## WTe$_{2}$, 2D slab, in-plane uniaxial ε = -1.6%, ⊥ shortest lattice translation
CHGNet 0.3.0 (machine-learned potential) results
remark: without LO-TO splitting
highest phonon wavenumber at q = 0 (without LO–TO splitting): 198 cm-1

## wurtzite HgTe, under biaxial strain of +1.5% in the (11-20) plane
PBEsol results
remark: without LO-TO splitting
highest phonon wavenumber at q = 0 (without LO–TO splitting): 130 cm-1
expt.: HgTe (zinc blende, F-43m): highest zone-centre phonon = 116 cm⁻¹ (film, 1.5 K, resonant Raman scattering)

## K$_{3}$Mo$_{2}$Cl$_{9}$ [P6$_{3}$/mmc]
MACE-MPA-0+D3(BJ) (machine-learned potential) results
remark: without LO-TO splitting
highest phonon wavenumber at q = 0 (without LO–TO splitting): 347 cm-1

## B2 MnPd
PBE results
remark: not the ground state; without LO-TO splitting
highest phonon wavenumber at q = 0 (without LO–TO splitting): 197 cm-1

## NaTl-type LiGa, lattice fixed to that of LiAl
LDA results
remark: without LO-TO splitting
highest phonon wavenumber at q = 0 (without LO–TO splitting): 356 cm-1

## RuPt [P4/mmm], under biaxial strain of +1.6% in the (001) plane
r²SCAN results
remark: without LO-TO splitting
highest phonon wavenumber at q = 0 (without LO–TO splitting): 198 cm-1

## SrZn2P2 [P-3m1], +1.5% shear strain between [11-20] and [0001]
PET-MAD-S 1.6 (machine-learned potential) results
remark: without LO-TO splitting
highest phonon wavenumber at q = 0 (without LO–TO splitting): 299 cm-1
expt.: SrZn2P2 (P-3m1): highest zone-centre phonon = 313 cm⁻¹ (film, Raman)

## W$_{3}$MoO$_{8}$ [P-6m2]
r2SCAN+rVV10 results
remark: without LO-TO splitting
highest phonon wavenumber at q = 0 (without LO–TO splitting): 750 cm-1

## HfSiC$_{2}$ [P3m1]
PBE results
remark: without LO-TO splitting
highest phonon wavenumber at q = 0 (without LO–TO splitting): 837 cm-1

## La$_{2}$GaScO$_{6}$ [P4/mmm]
MACE-MPA-0 (machine-learned potential) results
remark: without LO-TO splitting
highest phonon wavenumber at q = 0 (without LO–TO splitting): 711 cm-1

## TaGe2 [I4/mmm], +1% uniaxial strain along [100]
rev-vdW-DF2 results
remark: without LO-TO splitting
highest phonon wavenumber at q = 0 (without LO–TO splitting): 217 cm-1

## CuAu-ordered Ga$_{2}$PAs, under biaxial strain of -2% in the (001) plane
PBEsol results
remark: without LO-TO splitting
highest phonon wavenumber at q = 0 (without LO–TO splitting): 354 cm-1

## ZrHfSi$_{2}$ [Pmc2$_{1}$]
MACE-MPA-0 (machine-learned potential) results
remark: without LO-TO splitting
highest phonon wavenumber at q = 0 (without LO–TO splitting): 355 cm-1

## LaAgNi [P-6m2]
vdW-DF results
remark: without LO-TO splitting
highest phonon wavenumber at q = 0 (without LO–TO splitting): 180 cm-1

## TiSiC$_{2}$ [P3m1]
MACE-MPA-0 (machine-learned potential) results
remark: without LO-TO splitting
highest phonon wavenumber at q = 0 (without LO–TO splitting): 752 cm-1

## InGa3TeSe3 [P3m1]
PBE+D3(BJ) results
remark: without LO-TO splitting
highest phonon wavenumber at q = 0 (without LO–TO splitting): 294 cm-1

## CsLiO [Cmcm]
PBE+U+D3 results
remark: without LO-TO splitting
highest phonon wavenumber at q = 0 (without LO–TO splitting): 856 cm-1

## HfMoN$_{2}$ [P-3m1]
PET-OMAD-S (machine-learned potential) results
remark: without LO-TO splitting
highest phonon wavenumber at q = 0 (without LO–TO splitting): 540 cm-1

## ZrS2, sheet, +1.5% uniaxial strain along a shortest lattice vector, other dimensions held
PET-OMAD-S+D3(BJ) (machine-learned potential) results
remark: without LO-TO splitting
highest phonon wavenumber at q = 0 (without LO–TO splitting): 339 cm-1

## SnSi$_{5}$Ge$_{6}$ [C2], under biaxial strain of -1% in the (010) plane
GFN1-xTB (tight binding) results
remark: without LO-TO splitting
highest phonon wavenumber at q = 0 (without LO–TO splitting): 350 cm-1

## Sn2GeSe6 [P-31m]
SevenNet-0+D3(BJ) (machine-learned potential) results
remark: without LO-TO splitting
highest phonon wavenumber at q = 0 (without LO–TO splitting): 207 cm-1

## SrPbBi$_{4}$O$_{8}$ [Amm2]
MACE-MPA-0 (machine-learned potential) results
remark: without LO-TO splitting
highest phonon wavenumber at q = 0 (without LO–TO splitting): 483 cm-1

## wurtzite GaSb [P6$_{3}$mc], under biaxial strain of -0.5% in the (0001) plane
r²SCAN results
remark: without LO-TO splitting
highest phonon wavenumber at q = 0 (without LO–TO splitting): 229 cm-1
expt.: unstrained GaSb (zinc blende, F-43m): highest zone-centre phonon = 225.6 cm⁻¹ (Raman scattering)

## WPdGe [P4/nmm]
PET-OMAD-S (machine-learned potential) results
remark: without LO-TO splitting
highest phonon wavenumber at q = 0 (without LO–TO splitting): 234 cm-1

## MgNi$_{2}$In [Fm-3m], lattice fixed to that of MgAg$_{2}$In
PET-OMat-S (machine-learned potential) results
remark: without LO-TO splitting
highest phonon wavenumber at q = 0 (without LO–TO splitting): 162 cm-1

## GdYbAl2O6 [P-3m1]
MACE-MPA-0 (machine-learned potential) results
remark: without LO-TO splitting
highest phonon wavenumber at q = 0 (without LO–TO splitting): 700 cm-1

## Nb$_{2}$AlC MAX phase [P6$_{3}$/mmc]
LDA results
remark: without LO-TO splitting
highest phonon wavenumber at q = 0 (without LO–TO splitting): 673 cm-1

## Al$_{6}$P$_{2}$As$_{3}$Sb [Cm], ε_[001] = -0.8%, uniaxial
PET-MAD-S 1.6 (machine-learned potential) results
remark: without LO-TO splitting
highest phonon wavenumber at q = 0 (without LO–TO splitting): 402 cm-1

## rock-salt ZrN, biaxially strained by +2% in the (001) plane, cell otherwise fixed
LDA results
remark: without LO-TO splitting
highest phonon wavenumber at q = 0 (without LO–TO splitting): 512 cm-1

## WMoSe$_{4}$ [P-6m2]
rev-vdW-DF2 results
remark: without LO-TO splitting
highest phonon wavenumber at q = 0 (without LO–TO splitting): 343 cm-1

## Mg3CdO4 [Cm]
MACE-MPA-0 (machine-learned potential) results
remark: without LO-TO splitting
highest phonon wavenumber at q = 0 (without LO–TO splitting): 588 cm-1

## GeS, 2D slab, in-plane uniaxial ε = +2.4%, ⊥ shortest lattice translation
LDA results
remark: without LO-TO splitting
highest phonon wavenumber at q = 0 (without LO–TO splitting): 333 cm-1